Simulation summary

hexagonal Hf4GaC2Te (P-6m2) | DFT-PBEsol | density of states within about 0.2 eV of the Fermi energy: 0.212 states/eV per atom
Rb2SiSb2 (Ibam), +0.5% biaxial strain in the (010) plane | r2SCAN+D3(BJ)-ATM | total energy per atom referenced to zero strain: 0.301 meV per atom | average in-plane stress (tensile positive): 0.247 GPa
V6Al2C (Immm) | MS1 (remark: doubtful: it includes the strain energy of another functional's geometry) | enthalpy of formation: -0.27 eV/atom
CsTlPdSe2 (Imm2) | DFT-HSE06 | enthalpy of formation: -0.74 eV/atom
B2 CoGa (Pm-3m) | GW (G0W0@PBE) | theoretical bandgap energy: 0.00 eV
monoclinic C10H4Br2N4S4 (P21/c), at 1 GPa | HISS | average electron effective mass: 1.41 m_0
KAgO2 (Pmmm), -2% biaxial strain in the (001) plane | SCAN | average electron effective mass: 0.75 m_0
Chevrel-phase Mo3S4, at 3 GPa | DFT-r2SCAN | average volume per atom: 18.6 A^3/atom; vs lab value: Mo3S4 (R-3) at ambient pressure: volume = 18.99 Å³/atom (diffraction)
CaBeAsH (P3m1) | DFT-PBEsol | enthalpy of formation: -0.76 eV/atom
orthorhombic In3S4 (indium sulfide) (Cmmm) | r2SCAN-L | average volume per atom: 22.8 A^3/atom; vs lab value: In3S4 (Fd-3m): volume = 22.02 Å³/atom (diffraction)
hexagonal intermetallic Y3Au2Mg3 (P-62m) | PET-OMat-S (machine-learned potential) | average volume per atom: 25.0 A^3/atom
Nb5CN4 (R-3m), at 1.5 GPa | DFT-r2SCAN | average volume per atom: 10.8 A^3/atom